Calculated properties

Calculations on ZrSeTe (P2₁/m) with OFR2 (remark: doubtful: it includes the strain energy of another functional's geometry) yield an enthalpy of formation of -1.22 eV atom⁻¹.
Calculations on La3Cu3Sb4 (I-43d) with DFT-r2SCAN yield a unit cell dimension a of 9.889 Å. In experiments on La3Cu3Sb4 (I-43d), a = 9.83 Å.